When rhombohedral ScSnO2 (space group #166) is calculated with LDA, the DOS near E_F (about ±0.2 eV) is 0.104 states/eV per atom.
When rhombohedral Si5Ge3Sn2 (space group #160) is calculated with SCAN+rVV10, the DOS near E_F (about ±0.2 eV) is 0.061 states/eV per atom.
We ran LDA on cubic Ba3BiO (space group #221) and found that its DOS near E_F (about ±0.2 eV) is 0.488 states/eV per atom.
When hexagonal YAu5 (space group #189) is calculated with revTPSS (remark: doubtful: the average over energy may be far from the value at the Fermi level itself, and can even change the other way), the DOS near E_F (about ±0.2 eV) is 0.442 states/eV per atom.
We ran BEEF-vdW on SnTa2S4Se2 (space group C2/m) and found that its DOS near E_F (about ±0.2 eV) is 0.198 states/eV per atom.
We ran GGA-PBEsol on cubic Ba2SrNa (space group #216) and found that its DOS near E_F (about ±0.2 eV) is 1.493 states/eV per atom, its VRH shear modulus G is 3.10 GPa, its Young's modulus (Voigt–Reuss–Hill average) is 8.27 GPa, its elastic constant C11 is 9.52 GPa, its elastic constant C12 is 7.75 GPa and its elastic constant C44 is 6.66 GPa.
When B2 CoAl (space group #221) (biaxially strained by +1% in the (111) plane) is calculated with AM05, the DOS near E_F (about ±0.2 eV) is 0.510 states/eV per atom, the average Fermi velocity is 3.043 10⁵ m/s, the strain energy per atom is 3.072 meV atom⁻¹ and the half-trace of the in-plane stress tensor (compression negative) is 4.362 GPa.
We ran TPSS on trigonal TiWVC3 (space group #156) (biaxially strained by +1% in the (10-10) plane, cell otherwise fixed) and found that its DOS near E_F (about ±0.2 eV) is 0.495 states/eV per atom.
We ran HSE on rhombohedral La2AgC (space group #166) (lattice fixed to that of Y2AgC) and found that its DOS near E_F (about ±0.2 eV) is 0.571 states/eV per atom and its average Fermi velocity is 3.641 10⁵ m/s.
When cubic Mn3Pt (space group #221) (biaxially strained by +3% in the (110) plane, cell otherwise fixed) is calculated with r²SCAN, the DOS near E_F (about ±0.2 eV) is 0.683 states/eV per atom, the average Fermi velocity is 3.703 10⁵ m/s, the spin polarisation in the vicinity of the Fermi level is -40.96 % and the highest spin moment of any atom is 3.677 μ_B. Experiment gives Mn3Pt (Pm-3m) an ordered moment of 3 μB (for Mn, give or take 0.3, at 77 K, by neutron diffraction, on a powder).
We ran HISS on orthorhombic TaTiW (space group #74) and found that its DOS near E_F (about ±0.2 eV) is 0.668 states/eV per atom.
We ran r²SCAN on tetragonal Sr2Fe2OS2F2 (space group #139) and found that its DOS near E_F (about ±0.2 eV) is 0.245 states/eV per atom, its spin polarisation in the vicinity of the Fermi level is -99.68 % and its highest spin moment of any atom is 3.433 μ_B. In experiments on it, the ordered moment is 3.3 μB (for Fe, 12 K, neutron powder diffraction).
When LaAg2Al2 (space group I4/mmm) (+3% uniaxial strain along [110], other dimensions held) is calculated with HSE, the DOS near E_F (about ±0.2 eV) is 0.450 states/eV per atom, the strain energy per atom is 6.714 meV atom⁻¹ and the σ (uniaxial, tension positive) is 3.136 GPa.
When tetragonal TaIr (space group #123) is calculated with LAK, the DOS near E_F (about ±0.2 eV) is 0.720 states/eV per atom and the average Fermi velocity is 6.310 10⁵ m/s.
We ran GGA-PBEsol on rhombohedral BaPdZn2 (space group #160) and found that its DOS near E_F (about ±0.2 eV) is 0.581 states/eV per atom, its average Fermi velocity is 5.212 10⁵ m/s, its VRH shear modulus G is 18.52 GPa, its Young's modulus (Voigt–Reuss–Hill average) is 49.64 GPa, its elastic constant C11 is 107.4 GPa and its elastic constant C12 is 56.76 GPa.
We ran r2SCAN+rVV10 on SnSTe (space group P63mc) (+2% uniaxial strain along [1-100], other dimensions held) and found that its DOS near E_F (about ±0.2 eV) is 0.170 states/eV per atom.
When Ti2HfVGe2 (space group P-4m2) is calculated with TPSS, the DOS near E_F (about ±0.2 eV) is 0.846 states/eV per atom.
We ran r²SCAN on TaTe2 (space group R3m) and found that its DOS near E_F (about ±0.2 eV) is 0.849 states/eV per atom and its average Fermi velocity is 2.766 10⁵ m/s.
When B19′ NiTi is calculated with GGA-PBEsol, the DOS near E_F (about ±0.2 eV) is 0.690 states/eV per atom and the average Fermi velocity is 2.093 10⁵ m/s.
We ran vdW-DF on tetragonal LiTi2Ir3 (space group #123) and found that its DOS near E_F (about ±0.2 eV) is 0.372 states/eV per atom.
When cubic TiV2Cu (space group #216) is calculated with WC, the DOS near E_F (about ±0.2 eV) is 1.139 states/eV per atom and the average Fermi velocity is 2.306 10⁵ m/s.
When tetragonal HfMo5Ga2 (space group #115) (lattice fixed to that of HfCr5Ga2) is calculated with GGA-PBEsol (remark: doubtful), the DOS near E_F (about ±0.2 eV) is 0.493 states/eV per atom.
When KNi2Se2 (space group I4/mmm) (at 8 GPa) is calculated with rev-vdW-DF2, the DOS near E_F (about ±0.2 eV) is 0.987 states/eV per atom.
We ran HSE on tetragonal Ta4Cr3 (space group #139) and found that its DOS near E_F (about ±0.2 eV) is 0.922 states/eV per atom.